Relaxed structures from a DFT study of InAs (F-43m) with Zr on 3.12% of the In sites (5.6×10²⁰ cm⁻³); periodic array of neutral dopants, at the undoped r2SCAN+rVV10 lattice

They can include metastable forms, forms that only their symmetry keeps from distorting, and reference structures, such as a clean host or a free molecule. Many lattices were held, and may come from another functional.

A doped cell (32 As, 31 In and 1 Zr atoms, net moment 0.9 μB), relaxed in r2SCAN on the undoped crystal's lattice:
64
Lattice="12.1647 0 0 0 12.1647 0 0 0 12.1647" pbc="T T T"
Zr 0 0 0
In 6.082 0 0
In 9.119 3.043 0.004
In 0 6.082 0
In 6.082 6.082 0
In 3.045 9.122 0.004
As 1.52 1.509 1.524
As 7.603 1.517 1.523
As 4.561 4.561 1.521
As 10.65 4.557 1.52
As 1.515 7.607 1.52
As 7.604 7.604 1.521
As 4.562 10.648 1.523
As 10.645 10.656 1.524
In 6.086 3.041 3.039
In 3.036 6.084 3.036
In 9.128 6.081 3.036
In 6.079 9.123 3.039
In 3.055 0.01 3.059
In 0.006 3.045 3.053
In 12.159 9.12 3.053
In 9.109 12.155 3.059
As 4.571 1.53 4.572
As 10.642 1.52 4.564
As 1.526 4.565 4.567
As 7.602 4.567 4.556
As 4.563 7.597 4.556
As 10.639 7.6 4.567
As 1.523 10.644 4.564
As 7.594 10.634 4.572
In 0 0 6.082
In 6.082 0 6.082
In 3.044 3.045 6.09
In 9.121 3.045 6.074
In 0 6.082 6.082
In 6.082 6.082 6.082
In 3.044 9.119 6.074
In 9.121 9.119 6.09
As 1.523 1.52 7.6
As 7.594 1.53 7.592
As 4.563 4.567 7.608
As 10.639 4.565 7.598
As 1.526 7.6 7.598
As 7.602 7.597 7.608
As 4.571 10.634 7.592
As 10.642 10.644 7.6
In 9.109 0.01 9.106
In 6.079 3.041 9.126
In 12.159 3.045 9.112
In 3.036 6.081 9.129
In 9.128 6.084 9.129
In 0.006 9.12 9.112
In 6.086 9.123 9.126
In 3.055 12.155 9.106
As 4.562 1.517 10.641
As 10.645 1.509 10.64
As 1.515 4.557 10.645
As 7.604 4.561 10.644
As 4.561 7.604 10.644
As 10.65 7.607 10.645
As 7.603 10.648 10.641
As 1.52 10.656 10.64
In 3.045 3.043 12.161
In 9.119 9.122 12.161
